First-principles data

| formula | symmetry | functional | remark | result | lab value |
|---|---|---|---|---|---|
| Cu2CdSiS4 | Pmn21 | PBE+D3 | - | cell parameter a 7.566 Å; unit-cell parameter b 6.398 Å; unit-cell parameter c 6.218 Å | a = 7.609, b = 6.481, c = 6.249 Å (single crystal, 296 K, single-crystal XRD, on the paper's own axes) |
| Li₂MoO₃(TeO₃) | #14 | r2SCAN+D3 | - | calculated minimum direct energy gap 3.44 eV | - |
| demicheleite-(Cl) (BiSCl) | Pnma | B3LYP | it relaxed far from the starting structure | ΔHf -0.7 eV atom⁻¹ | formation enthalpy = -207.5 kJ/mol (powder, 298 K, decomposition pressure measurements) |
| NiAs-type MnAs | - | PBE | - | ΔHf -0.2 eV atom⁻¹ | formation enthalpy = -56.9 kJ/mol (298.15 K) |